Simulation summary

barium calcium copper oxide BaCaCu₄O₆ in P2₁/m, No. 11 | r2SCAN0 | calculated band gap 1.48 eV
chromium carbide Cr₃C₂ in Cmcm, No. 63, +1% biaxial strain in the (001) plane | r2SCAN | lattice constant a 2.840 Å | lattice constant b 9.263 Å | lattice constant c 6.785 Å | density 6.699 g/cm³ | mean distance to the nearest neighbour 1.960 Å | shortest distance from Cr to its first shell of neighbours 1.936 Å; vs expt.: unstrained Cr3C2 (orthorhombic, Pnma): density 6.65 g/cm³
Au₄Zn₂Al intermetallic in I4/mmm, No. 139, +2.4% biaxial strain in the (001) plane | SCAN+rVV10 | density of states within about 0.2 eV of the Fermi level 0.296 states/eV per atom
cesium lead zinc sulfide Cs₂PbZn₂S₄ in C2/m, No. 12, +1.6% biaxial strain in the (001) plane, other dimensions held | LDA | hole mass (harmonic mean over directions) 1.213 m_e
C₂H₆O₆ in P2₁/c, No. 14, at 3 GPa | PET-MAD-S 1.6+D3(BJ) (machine-learned potential) | volume 7.2 Å³ per atom; vs expt.: C2H6O6 (P21/c) at ambient pressure: volume 8.75 Å³/atom (100 K, diffraction)
B₃Al₅Sb₇As in R3m, No. 160 | r2SCAN | volume 24.4 Å³ per atom
Sr₂Ag₂PtO₂Se₂ in I4/mmm, No. 139 | MACE-MPA-0 (machine-learned potential) (remark: doubtful: it relaxed to a cell whose proportions differ from the given one's by over 8%) | bulk modulus 66 GPa
Ba₂Sr₄N₃H₃ in C2/m, No. 12, +1% biaxial strain in the (010) plane | r2SCAN+rVV10 | electron effective mass 0.58 electron masses
C₄H₁₀O in P1, No. 1, at 6 GPa | r2SCAN+D3(BJ) (remark: without LO-TO splitting) | highest zone-center phonon 3252 cm⁻¹
ordered Cd₀.₃₇₅Hg₀.₆₂₅O in P1, No. 1, at 4 GPa | PET-OMat-S+D3(BJ) (machine-learned potential) | volume 14.3 Å³ per atom
BaSrHgSn in F-43m | PET-OMAD-S (machine-learned potential) | shear modulus (Hill average) 19.53 GPa | Young's modulus (Hill average) 48.10 GPa | elastic constant C11 54.69 GPa | elastic constant C12 17.47 GPa | elastic constant C44 20.16 GPa | Poisson's ratio (Hill average) 0.232
KMgSbBr₂Cl₄ in C2, No. 5 | HSE06 (remark: doubtful) | hole mass (harmonic mean over directions) 3.419 m_e
Sr3CdV4O12 in P4/mmm | PBE+U | calculated gap between filled and empty bands at the mesh's k-points, which can be wider than the band gap (0 if under 0.1 eV) 0.32 eV
Fe2WCSn in P4/mmm | PBEsol | magnetic moment 0.69 μB per atom
Tl₃Bi₃Te₅Se in Cm, No. 8 | PBEsol | shear modulus (Hill average) 15.42 GPa | Young's modulus (Hill average) 40.16 GPa | Poisson's ratio (Hill average) 0.302 | longitudinal speed of sound in a polycrystal 2.591 km/s | transverse speed of sound in a polycrystal 1.379 km/s
Mo2PtCo5 in Amm2 | MACE-MPA-0 (machine-learned potential) | volume 12.3 Å³ per atom
calcium cadmium arsenide Ca₃Cd₂As₄ in C2/m, No. 12 | HSE06 | formation energy -0.89 eV per atom
ZrTaSiGe in Pmmm, No. 47 | revTPSS | formation energy -0.45 eV per atom
TiNiAl6 in C2, -0.8% uniaxial strain along [100] | r2SCAN | lattice constant a 8.757 Å | lattice constant b 11.64 Å | lattice constant c 7.656 Å | density 3.792 g/cm³ | mean distance to the nearest neighbour 2.673 Å | shortest distance from Al to its first shell of neighbours 2.633 Å
InAl₄As₄Sb in I4̄m2, No. 119 | GFN1-xTB (tight binding) | lowest optical phonon at the zone centre (negative if imaginary) -37.08 cm⁻¹
hafnium manganese telluride HfMnTe₄ in P3̄m1, No. 164 | rev-vdW-DF2 | density of states within about 0.2 eV of the Fermi level 0.525 states/eV per atom | spin polarisation near the Fermi level -30.38 % | largest spin moment on one atom 2.935 μB
sodium lead cobalt hydride NaPbCoH₆ in Cm, No. 8 | r2SCANh | calculated smallest direct gap 2.965 eV
Cu₃Pd₃In₂SnSb in Pm, No. 6, +1.5% biaxial strain in the (001) plane | PBEsol (remark: doubtful) | energy relative to the unstrained cell 4.289 meV/atom
ordered InTe₀.₅Se₀.₅ in P3m1, No. 156 | r2SCAN+D3(BJ) | volume 32.6 Å³ per atom